TaMo<sub>2</sub>S<sub>5</sub>Se (P3m1) was studied in rVV10 (remark: without LO-TO splitting), where its top optical phonon equals 428 cm-1.
ruthenium oxide (P4<sub>2</sub>/mnm) (under uniaxial strain of +1% in the [100] direction) was studied in CHGNet 0.3.0 (machine-learned potential), where its energy relative to the unstrained cell equals 0.100 meV/atom and its uniaxial stress, positive in tension equals 0.392 GPa.
BaGeS<sub>2</sub> (Pm) was studied in DFT-PBEsol, where its energy of formation equals -1.2 eV/atom.
Within r²SCANh, ordered AlAs<sub>0.5</sub>Sb<sub>0.5</sub> (P-4m2) (under biaxial strain of -2.4% in the (001) plane) is found to have a theoretical band gap of 1.5 eV.
Within DFT-HSE06, HfCoNiSi3 (R3m) (at 6 GPa) is found to have a volume of 14 Å³/atom.
Within DFT-r2SCAN, Li6PO5Cl (F-43m) is found to have an energy of formation of -2.4 eV/atom.
zirconium oxide (Pca2<sub>1</sub>) (under biaxial strain of +0.5% in the (010) plane) was studied in DFT-r2SCAN, where its lattice constant a equals 5.313 Å, its lattice constant b equals 5.055 Å, its lattice constant c equals 5.123 Å, its density equals 5.948 g/cm³, its mean distance to the nearest neighbour equals 2.067 Å and its shortest distance from O to its first shell of neighbours equals 2.036 Å. Experimentally, ZrO2 (Pca21) has a = 5.26, b = 5.068, c = 5.077 Å (diffraction, on the paper's own axes). Experimentally, unstrained ZrO2 (monoclinic, P21/c) has a density of 5.83 g/cm³.
Within B1WC, Cu4SiGeS6 (Cm) (remark: doubtful) is found to have a theoretical smallest direct gap of 0.876 eV.
Within r²SCAN+D3(BJ)-ATM, ordered Zr<sub>0.5</sub>Ti<sub>0.5</sub>N (P-6m2) is found to have a volume of 11 Å³/atom.
Within DFT (LDA), AgY<sub>2</sub>ScC (P4/mmm) (remark: doubtful: it includes the strain energy of another functional's geometry) is found to have an energy of formation of -0.3 eV/atom.
Tl2Ga2S3Te (P3m1) (at 1.5 GPa) was studied in MACE-MPA-0+D3(BJ) (machine-learned potential), where its lowest optical phonon at the zone centre (negative if imaginary) equals 14.22 cm⁻¹.
RuZn<sub>2</sub> (P4/mmm) was studied in DFT-HSE06, where its theoretical band gap equals 0.0 eV.
Ba2Cu2MnO2Se2 (I4/mmm) was studied in SCAN+rVV10, where its theoretical band gap equals 0.0 eV.
MgCd<sub>2</sub>S<sub>2</sub>Se (I-4m2) was studied in DFT-HSE06, where its theoretical smallest direct gap equals 2.438 eV.
W<sub>2</sub>CoRu<sub>5</sub> (I4/mmm) was studied in OFR2, where its density of states within about 0.4 eV of the Fermi level equals 0.872 states/eV per atom.
Within DFT-HSE06, Sc2SiSe (P4/mmm) (remark: doubtful: it includes the strain energy of another functional's geometry) is found to have an energy of formation of -1.3 eV/atom.
Within PET-OMat-S (machine-learned potential), ZnPbBi<sub>2</sub> (I-42d) (lattice fixed to that of ZnSnBi<sub>2</sub>) is found to have a lowest optical phonon at the zone centre (negative if imaginary) of 21.14 cm⁻¹.
Within MS1, Ti3S (R-3c) is found to have a volume of 17 Å³/atom.
Within r²SCAN+D3(BJ), HfZrO (P3m1) is found to have a density of states within about 0.2 eV of the Fermi level of 0.244 states/eV per atom, a mean Fermi velocity of 6.244 10⁵ m/s, a Drude plasma energy (mean over directions) of 4.262 eV, a Drude plasma energy (in the basal plane) of 3.555 eV, a Drude plasma energy (along c) of 5.404 eV and a resistivity times mean free path, ρλ (mean over directions) of 18.53 10⁻¹⁶ Ω m².
Within DFT-r2SCAN, Ca2Cd3ZnO6 (C2) is found to have a bulk modulus of 82 GPa.
Mg<sub>3</sub>Cd<sub>2</sub>ZnTe<sub>6</sub> (P-4m2) was studied in DFT-PBEsol (remark: without LO-TO splitting), where its top optical phonon equals 284 cm-1.
AgScZr2 (Pmm2) was studied in SevenNet-l3i5 (machine-learned potential), where its volume equals 22 Å³/atom.
B2PSb (R3m) (+3% biaxial strain in the (11-20) plane) was studied in DFT-HSE06, where its theoretical band gap equals 0.7 eV.
Within DFT (LDA), Mg<sub>2</sub>Cd<sub>2</sub>HgSe<sub>5</sub> (Imm2) is found to have a theoretical smallest direct gap of 0.772 eV.
Li7TaO6 (R3) (+1.2% biaxial strain in the (0001) plane) was studied in DFT (LDA), where its theoretical smallest direct gap equals 4.604 eV.
Within r²SCAN+D3(BJ), CdI2-type hafnium(IV) selenide (under 3 GPa) is found to have a volume of 23 Å³/atom.
SnPb3STeSe2 (Pmm2, No. 25) was studied in optB88-vdW (remark: doubtful: it includes the strain energy of another functional's geometry), where its energy of mixing from SnPb3STe3 and SnPb3SSe3 in the Pmm2 structure equals 9.744 meV/atom.
Within PBEsol+DMFT, CaMnCr<sub>4</sub>Se<sub>8</sub> (F-43m) is found to have a largest lasting moment of a d shell in the paramagnet of 4.782 μB and a largest instantaneous moment of a d shell of 4.806 μB.
Sc<sub>4</sub>Ru<sub>3</sub>In (P4/mmm) was studied in DFT-r2SCAN, where its phonon-limited resistivity at 300 K equals 14 μΩ cm.
8H-carborundum was studied in DFT-HSE06, where its theoretical band gap equals 2.7 eV. When it is measured, the band gap is 2.8 eV (8-layer polytype, optical).
CdMg<sub>3</sub>S<sub>3</sub>Se (Pmm2) was studied in WC, where its elastic Debye temperature equals 266.4 K.
Within DFT-HSE06, rock-salt indium monophosphide is found to have a density of states within about 0.2 eV of the Fermi level of 0.443 states/eV per atom and a mean Fermi velocity of 7.580 10⁵ m/s.